According to PET-OMAD-S (machine-learned potential), AgBiBrCsI5K in Imm2 has a volume per atom of 41.2 Å3/atom. According to MACE-MPA-0 (machine-learned potential), NiB in Cmcm has a volume per atom of 7.9 Å3/atom. When NiB (Cmcm) is measured, the volume is 8.02 Å³/atom (diffraction).